{"compound": "HfZrPt2Se4Te4", "space_group": "Cm", "method": "r2SCAN+D3(BJ)", "mean density of states in a window of roughly ±0.4 eV centred on EF [states/eV per atom]": 0.183, "Γ-point frequency of the computational cell's topmost phonon branch [1/cm]": 228.9, "energy of mixing ΔE_mix (reference states: HfPtSe2Te2 and ZrPtSe2Te2, both in space group P3m1) [meV per atom]": 0.112}
{"compound": "TaNiSi", "space_group": "C2/m", "method": "r2SCAN+rVV10", "enthalpy of formation [eV/atom]": -0.63}
{"compound": "rock-salt CaO", "space_group": "Fm-3m", "system": "+0.8% biaxial strain in the (111) plane", "measured": "unstrained CaO (Fm-3m): volume = 13.97 Å³/atom (293 K, diffraction)", "method": "rigid-ion Morse (force field)", "cell volume per atom [Å3/atom]": 13.7}
{"compound": "LaLi5F8", "space_group": "I-4m2", "method": "HSE06 hybrid DFT", "calculated Eg^dir [eV]": 9.632}
{"compound": "orthorhombic SrPbTi2O6", "space_group": "Pmm2", "system": "at the lattice parameters of CaPbTi2O6", "measured": "Pb0.5Sr0.5TiO3 (alloy): optical gap = 3.55 eV (film)", "method": "DD-RSH-CAM", "calculated Eg [eV]": 4.89}
{"compound": "hexagonal MoVTe4", "space_group": "P-6m2", "system": "-4.5% uniaxial strain parallel to [1-100]", "method": "r2SCAN+rVV10", "mean strain normal to the load axis [%]": 1.191}
{"compound": "orthorhombic Ti2TaAl3", "space_group": "Cmmm", "method": "DFT-LDA", "cell volume per atom [Å3/atom]": 15.5}
{"compound": "orthorhombic ScWN3", "space_group": "Pmc21", "method": "DFT (PBEsol)", "orientationally averaged effective hole mass (harmonic average) [mₑ]": 0.837, "modulus of rigidity (Hill average) [GPa]": 70.71, "Hill-averaged Young's modulus [GPa]": 188.4, "polycrystalline Poisson's ratio ν (Hill average)": 0.332, "longitudinal wave velocity of the polycrystalline aggregate [km/s]": 6.039}
{"compound": "tetragonal ScZr3Sn2", "space_group": "P-4m2", "method": "MACE-MPA-0 (machine-learned potential)", "remark": "without LO-TO splitting", "top zone-centre optical mode [1/cm]": 218}
{"compound": "InSb", "system": "+2% [110] uniaxial strain, lateral dimensions fixed", "measured": "unstrained InSb (zinc blende, F-43m): highest zone-centre phonon = 180 cm⁻¹ (Raman spectroscopy)", "method": "PET-OMAD-S+D3(BJ) (machine-learned potential)", "remark": "without LO-TO splitting", "top zone-centre optical mode [1/cm]": 180}
{"compound": "hexagonal MgTi", "space_group": "P-6m2", "method": "HSE12", "calculated Eg [eV]": 0.00}
{"compound": "orthorhombic ZrTi3C4", "space_group": "Pmmm", "method": "DFT (PBEsol)", "mass per unit volume [g/cc]": 5.513, "mean nearest-neighbour distance [angstrom]": 2.169, "a [angstrom]": 3.109, "length of lattice vector b [angstrom]": 4.407, "cell length c [angstrom]": 6.219, "average nearest-neighbor distance at the 6-coordinate Ti site [angstrom]": 2.188}
{"compound": "tetragonal Zr4CuPdAs6", "space_group": "I-42m", "method": "DFT (PBEsol)", "enthalpy of formation [eV/atom]": -0.82}
{"compound": "Ti2CuAl9", "space_group": "P-3m1", "method": "PET-OMat-S (machine-learned potential)", "remark": "without LO-TO splitting", "top zone-centre optical mode [1/cm]": 362}
{"compound": "NiCu3", "space_group": "Cmmm", "method": "DFT (PBEsol)", "cell volume per atom [Å3/atom]": 11.0}
{"compound": "triclinic Mg4Al3GaAs4O4", "space_group": "P1", "method": "r2SCAN+D3(BJ)", "calculated Eg [eV]": 1.72}
{"compound": "cubic AlRhPdZn", "space_group": "F-43m", "method": "optB88-vdW", "enthalpy of formation [eV/atom]": -0.74}
{"compound": "tetragonal BaAlAu2Ga", "space_group": "I-4m2", "method": "r2SCAN+D3(BJ)-ATM+SOC", "enthalpy of formation [eV/atom]": -0.65}
{"compound": "orthorhombic Zn5SeTe4", "space_group": "Imm2", "method": "Stillinger-Weber (force field)", "modulus of rigidity (Hill average) [GPa]": 24.58, "Hill-averaged Young's modulus [GPa]": 65.05, "polycrystalline Poisson's ratio ν (Hill average)": 0.323, "longitudinal wave velocity of the polycrystalline aggregate [km/s]": 4.101, "polycrystalline shear wave velocity [km/s]": 2.096, "Debye temperature ΘD from the average sound velocity [K]": 232.5}
{"compound": "rhombohedral Al7P4As3", "space_group": "R3m", "method": "r2SCAN meta-GGA", "cell volume per atom [Å3/atom]": 21.5}
{"compound": "orthorhombic Ti5Pb", "space_group": "Cmmm", "method": "HSE06 hybrid DFT", "remark": "without LO-TO splitting", "top zone-centre optical mode [1/cm]": 299}
{"compound": "Mg5SSe4", "space_group": "R3m", "method": "r2SCANh", "calculated Eg^dir [eV]": 3.892}
{"compound": "monoclinic OsRuP4", "space_group": "P2/m", "method": "HSE06 hybrid DFT", "calculated Eg [eV]": 1.19}
{"compound": "TaTiHfNb3Si4", "space_group": "Pm", "method": "PET-OMat-S (machine-learned potential)", "enthalpy of formation [eV/atom]": -0.72}
{"compound": "TiMoReS6", "space_group": "Cm", "method": "DFT-LDA", "mean density of states in a window of roughly ±0.2 eV centred on EF [states/eV per atom]": 0.201}
{"compound": "trigonal HfTaGaC", "space_group": "P-3m1", "system": "under biaxial strain of -0.5% in the (11-20) plane", "method": "r2SCAN meta-GGA", "mean density of states in a window of roughly ±0.2 eV centred on EF [states/eV per atom]": 0.280, "energy difference ΔE with respect to the unstrained lattice [meV per atom]": 0.876, "direction-averaged in-plane stress σip (positive for tension) [GPa]": -1.835}
{"compound": "hexagonal Sc3AuGa3Si2", "space_group": "P-62m", "method": "DFT (PBEsol)", "mean density of states in a window of roughly ±0.2 eV centred on EF [states/eV per atom]": 0.541, "modulus of rigidity (Hill average) [GPa]": 31.41, "Hill-averaged Young's modulus [GPa]": 85.48, "C11 [GPa]": 127.7, "C12 [GPa]": 102.0, "C13 [GPa]": 73.08}
{"compound": "tetragonal CaMg2H6", "space_group": "P4/mmm", "system": "at the lattice parameters of SrMg2H6", "method": "AM05+SOC", "remark": "without LO-TO splitting", "top zone-centre optical mode [1/cm]": 1531}
{"compound": "tetragonal LaYAg2", "space_group": "P4/mmm", "method": "r2SCAN meta-GGA", "(ρλ)_ab [10⁻¹⁶ Ω m²]": 11.74, "ρλ along the c-axis [10⁻¹⁶ Ω m²]": 16.59}
{"compound": "beta-MoB2", "space_group": "R-3m", "system": "at 2.5 GPa", "method": "r2SCAN meta-GGA", "ΔV/V [%]": -0.791}
{"compound": "orthorhombic Al4NP3", "space_group": "Amm2", "method": "HSE06 hybrid DFT", "calculated Eg [eV]": 0.47}
{"compound": "rhombohedral Rb2PbSe2O8", "space_group": "R-3m", "method": "r2SCAN-L", "cell volume per atom [Å3/atom]": 16.3}